Computed values

| formula | space group | theory | remark | average volume per atom [Å^3/atom] | lab value |
|---|---|---|---|---|---|
| Zn3STe2 | I-4m2, No. 119 | SevenNet-l3i5 (machine-learned potential) | - | 26.3 | - |
| RhCoPtAl3 | Immm, No. 71 | PET-OMat-S (machine-learned potential) | - | 13.3 | - |
| Pb2HfTiO6 | I4/m | LDA+U | - | 12.6 | - |
| ordered Al0.75In0.25Sb0.75As0.25 | R3m, No. 160 | DFT-PBE | - | 29.9 | - |
| ordered Mg0.5Zn0.5Ga2O4 | F-43m, No. 216 | MACE-MPA-0 (machine-learned potential) | - | 10.8 | - |
| Ba2SrTi3O9 | P-3m1, No. 164 | DFT (LDA) | - | 12.0 | - |
| MgSc3In3HfO12 | C2, No. 5 | MACE-MPA-0+D3(BJ) (machine-learned potential) | - | 14.5 | - |
| zinc-blende GaP | F-43m | PET-OMat-S (machine-learned potential) | - | 20.9 | volume = 20.24 Å³/atom (diffraction) |
| InGaBAl3N6 | Cm | DFT (LDA) | - | 10.3 | - |
| Co2NiSi6 | P-3m1, No. 164 | SevenNet-0 (machine-learned potential) | - | 13.0 | - |
| zinc-blende InN | - | AM05 | - | 15.5 | InN (P63mc): volume = 15.39 Å³/atom (diffraction) |
| WMoTe4 | Pmn21 | r2SCAN+rVV10 | - | 26.3 | - |
| ordered In0.8Ga0.2As | Imm2, No. 44 | DFT-PBE | - | 28.4 | - |
| CrNbO4 | I-4m2 | MACE-MPA-0 (machine-learned potential) | - | 12.6 | - |
| face-centered cubic Pd | - | DFT-PBE | - | 15.3 | volume = 14.71 Å³/atom (diffraction) |
| BiSc3Se2Te4 | Pm, No. 6 | DFT-PBE | - | 31.6 | - |
| monoclinic KO3Cl | - | DFT-PBEsol | - | 17.2 | volume = 17.05 Å³/atom (diffraction) |
| AlCdZr2Ni4In2 | Amm2, No. 38 | DFT (LDA) | - | 15.7 | - |
| Pd2SnGe | Pmn21 | PET-MAD-S 1.6 (machine-learned potential) | - | 17.8 | - |
| BaSrTiSnO6 | Pmm2 | rigid-ion Morse (force field) | doubtful | 13.1 | - |
| 2H-WSSe | - | DFT (LDA) | - | 18.3 | - |
| LiSn2As2 | R-3m, No. 166 | CHGNet 0.3.0 (machine-learned potential) | - | 25.1 | - |
| t-ZrO2 | - | DFT-PBEsol | doubtful | 11.0 | volume = 11.16 Å³/atom (diffraction) |
| GaTaO4 | I-4m2, No. 119 | MACE-MPA-0 (machine-learned potential) | - | 12.5 | - |